| Compound | Symmetry | lab value | Theory | Result |
|---|---|---|---|---|
| ErAuAl | Pnma, No. 62 | - | DFT-r2SCAN | unscreened free-carrier plasma energy ħω_p 3.70 eV; lowest principal unscreened plasma frequency 2.90 eV; first (lowest) plasmon energy 14.06 eV; −ε$_{1}$/ε$_{2}$ at 633 nm 0.14; solar energy absorption of an opaque layer 42 %; visible light transmission (VLT) through a 10 nm film 30 % |
| Tl4MnBr6 | P4/mnc | - | r2SCAN+U+rVV10 | E_above_hull 2 meV per atom; ρ$_{calc}$ 6.64 g/cc; energy of formation including the spin-orbit interaction -0.983 eV per atom |
| double perovskite Cs2AgInBr6 | Fm-3m | - | r2SCAN+rVV10 | 5p-projected electron count per Cs site in the occupied bands 6.0; normalized first moment of the occupied Cs 5p projected density of states about the VBM -7.10 eV; 4d-projected electron count per Ag site in the occupied bands 9.9; normalized first moment of the occupied Ag 4d projected density of states about the VBM -2.43 eV; 5s-projected electron count per In site in the occupied bands 0.9; normalized first moment of the occupied In 5s projected density of states about the VBM -6.25 eV |
| Gd$_{2}$Hf$_{2}$O$_{7}$ | C2/m, No. 12 | - | DFT-r2SCAN | 5d-projected electron count per Gd site in the occupied bands 1.2; normalized first moment of the occupied Gd 5d projected density of states about the VBM -2.19 eV; 4f-projected electron count per Gd site in the occupied bands 7.1; normalized first moment of the occupied Gd 4f projected density of states about the VBM -1.84 eV; 5d-projected electron count per Hf site in the occupied bands 1.8; normalized first moment of the occupied Hf 5d projected density of states about the VBM -2.39 eV |
| Sr$_{6}$IrIn$_{2}$ | P2$_{1}$/c, No. 14 | - | DFT-r2SCAN | 5d-projected electron count per Ir site in the occupied bands 9.0; DOS-weighted average of E − E$_{F}$ over occupied Ir 5d states -1.78 eV; 5s-projected electron count per In site in the occupied bands 1.7; DOS-weighted average of E − E$_{F}$ over occupied In 5s states -5.09 eV; 5p-projected electron count per In site in the occupied bands 3.3; DOS-weighted average of E − E$_{F}$ over occupied In 5p states -0.91 eV |
| W$_{3}$NiRh$_{4}$ | I4/mmm, No. 139 | - | DFT-r2SCAN | real part of the dielectric function at 633 nm 4.2; optical dielectric constant (imaginary part, 633 nm) 41 |
| Ca5Au6 | Immm | - | DFT-r2SCAN | NN Ca–Au separation 2.95 Å |
| Cs$_{2}$Pb$_{2}$I$_{5}$Br | Amm2, No. 38 | - | r2SCAN+rVV10 | heat of formation -1.21 eV per atom |
| Mg$_{2}$HfIn$_{4}$ | Cmmm, No. 65 | - | DFT-r2SCAN | intensity reflection coefficient at 450 nm 59 %; intensity reflection coefficient at 550 nm 58 %; intensity reflection coefficient at 633 nm 61 %; intensity reflection coefficient at 650 nm 62 % |
| SrCu$_{2}$(TeO$_{3}$)$_{2}$Cl$_{2}$ | P2$_{1}$, No. 4 | - | DFT-HSE06 | theoretical band gap 3.39 eV |
| Ag$_{5}$Au$_{2}$Ge | Pbam, No. 55 | - | DFT-r2SCAN | 4d-projected electron count per Ag site in the occupied bands 9.9; DOS-weighted average of E − E$_{F}$ over occupied Ag 4d states -4.79 eV; 5d-projected electron count per Au site in the occupied bands 9.7; DOS-weighted average of E − E$_{F}$ over occupied Au 5d states -4.54 eV; 4s-projected electron count per Ge site in the occupied bands 1.8; DOS-weighted average of E − E$_{F}$ over occupied Ge 4s states -8.28 eV |
| AgS$_{2}$O$_{7}$ | P$\bar{1}$, No. 2 | - | r2SCAN shifted to the HSE06 gap | zero-frequency electronic refractive index 2.04; high-frequency dielectric constant 4.14; refractive index at 589 nm 3.25; double refraction at long wavelengths 0.828; Δn(589 nm) 2.355; photon energy at which the direct absorption coefficient reaches 1 μm⁻¹ 1.99 eV |
| CaNi$_{2}$Pd | R$\bar{3}$m, No. 166 | - | DFT-r2SCAN | density of states at the Fermi level 0.62 per eV per atom |
| Ti2VW | F-43m | - | DFT-r2SCAN | plasma frequency ω$_{p}$ 5.79 eV; v$_{F}$,rms 4.10 ×10⁵ m/s; bulk resistivity × electron mean free path 6.50 ×10⁻¹⁶ Ω m²; degree of transport spin polarisation 24 % |
| LaYCuAg | P4mm | - | DFT-r2SCAN | unscreened free-carrier plasma energy ħω_p 4.55 eV; lowest principal unscreened plasma frequency 3.85 eV; first (lowest) plasmon energy 11.52 eV; −ε$_{1}$/ε$_{2}$ at 633 nm 0.36; solar energy absorption of an opaque layer 40 %; visible light transmission (VLT) through a 10 nm film 40 % |
| 1T-TiTe$_{2}$ | P$\bar{3}$m1, No. 164 | density 6.34 g/cm³ (hexagonal), bulk modulus 28.6 GPa (1T, CdI2-type trigonal, powder, high-pressure synchrotron XRD) | r2SCAN+rVV10 | shear modulus G 20.4 GPa; elastic modulus 50.1 GPa; Poisson's ratio 0.23; ρ$_{calc}$ 6.14 g/cc; B 27.7 GPa; elastic anisotropy index Aᵁ 1.4 |
| La$_{3}$ZnAl$_{3}$Ge$_{2}$ | P$\bar{6}$2m, No. 189 | - | DFT-r2SCAN | electric field gradient V$_{zz}$ at Ge -12.7 ×10²¹ V/m²; Ge-site field-gradient asymmetry parameter 0.00; magnitude of e²qQ/h at the Ge site 60.3 MHz; position of the highest-frequency peak in the germanium NQR spectrum 10.0 MHz |
| Rb2CrO3 | C2/c | - | r2SCAN+U | NN Cr–O separation 1.75 Å; NN Rb–O separation 2.77 Å |
| V$_{2}$W$_{3}$ | P$\bar{1}$, No. 2 | - | DFT-r2SCAN | 3d-projected electron count per V site in the occupied bands 3.9; DOS-weighted average of E − E$_{F}$ over occupied V 3d states -1.54 eV; 5d-projected electron count per W site in the occupied bands 5.0; DOS-weighted average of E − E$_{F}$ over occupied W 5d states -2.49 eV |
| YZr$_{2}$Zn$_{3}$ | P4/mmm, No. 123 | - | DFT-r2SCAN | V/N 19.6 Å^3/atom |
| Ti2WAl | P4/mmm | - | DFT-r2SCAN | NN Ti–W separation 2.71 Å; NN Ti–Al separation 2.80 Å |
| CaPd2Sn2 | C2/m | - | DFT-r2SCAN | heat of formation -0.69 eV per atom |
| CoNiRh2 | P4/mmm | - | DFT-r2SCAN | interband imaginary permittivity ε″ at 0.5 eV 55; interband imaginary permittivity ε″ at 0.75 eV 50; interband imaginary permittivity ε″ at 1 eV 44; interband imaginary permittivity ε″ at 1.25 eV 45; interband imaginary permittivity ε″ at 1.5 eV 39; interband imaginary permittivity ε″ at 2 eV 30 |
| La$_{8}$Zn$_{2}$Ga | C2/m, No. 12 | - | DFT-r2SCAN | hyperbolic bandwidth 0.00 eV; average interband ε₂ between 800 and 2500 nm 56 |